First-principles data

Task: estimate the rev-vdW-DF2 result for monoclinic SnGe₃Se₄ (Pm, No. 6).
Answer: lattice parameter along the a axis 4.416 Å, cell parameter along the b axis 3.963 Å, unit-cell parameter c 11.21 Å, mass per unit volume 5.521 g/cc, mean nearest-neighbour distance 2.614 Å and angle between the a and c axes of the conventional cell 90.41 deg

Q: What does GGA-PBE give for orthorhombic hafnium germanate (HfGeO₄) (Pmmm, No. 47)?
A: The speed of sound (shear waves, polycrystal) is 3.650 km/s and the elastic-constant Debye temperature T_D is 538.1 K.

Task: estimate the PET-OMAD-S (machine-learned potential) result for orthorhombic zirconia (ZrO₂) (Pnma, No. 62).
Answer: cell volume per atom 20.9 Å³ per atom
Experiment gives ZrO2 (P21/c) a volume of 11.72 Å³/atom (diffraction).

Q: What does GGA-PBE give for orthorhombic magnesium selenate (MgSeO₄) (Cmcm, No. 63) ((001) in-plane biaxial strain of -1.5%)?
A: The d_max from Mg to its first coordination shell is 2.170 Å and the lattice strain perpendicular to the (001) planes is 1.159 %.

Task: estimate the HSE06@PBE result for hexagonal rubidium telluride (Rb₂Te) (P6₃/mmc, No. 194) (in the K₂Te lattice).
Answer: calculated min. direct gap 2.969 eV

Q: What does GGA-PBE give for tetragonal gold selenide (Au₃Se₂) (P4mm, No. 99)?
A: The DOS near E_F (about ±0.2 eV) is 0.510 states/eV per atom.

Task: estimate the PET-OMat-S+D3(BJ) (machine-learned potential) result for hexagonal lanthanum oxide (P-3m1, No. 164) ((0001) in-plane biaxial strain of -3%).
Answer: softest optical mode frequency at q = 0 (negative if unstable) 99.88 1/cm

Q: What does SCAN give for a sheet of hafnium zirconium sulfide (HfZrS₄) (remark: doubtful: it includes the strain energy of another functional's geometry)?
A: The formation enthalpy is -1.81 eV per atom.

Task: estimate the PBEsol0 result for trigonal ScGe₂SbTe₅ (P3m1, No. 156) (+1% (0001) biaxial strain, out-of-plane dimension fixed).
Answer: calculated band gap 1.27 eV

Q: What does r²SCAN give for NaCl-type tin selenide?
A: The VRH shear modulus G is 32.61 GPa, the VRH-averaged elastic modulus E is 81.57 GPa, the C11 is 139.3 GPa, the C12 is 12.11 GPa, the C44 is 20.14 GPa and the polycrystalline Poisson's ratio ν (Hill average) is 0.251.
Measurements on SnSe (Pnma) find a shear modulus of 9.7 GPa (ultrasonic pulse echo). Measurements on SnSe (α, Pnma) find a Young's modulus of 39 GPa and a Poisson's ratio of 0.22.

Task: estimate the LDA result for monoclinic Ga₅Al₃As₄Sb₄ (Cm, No. 8) (uniaxially strained by -1% along [100]).
Answer: d_max from Sb to its first coordination shell 2.634 Å and average transverse strain 0.233 %

Q: What does GGA-PBEsol give for tetragonal zinc niobium selenide (ZnNb₂Se₆) (P4₂/mnm, No. 136) (6 GPa)?
A: The calculated band gap is 0.00 eV.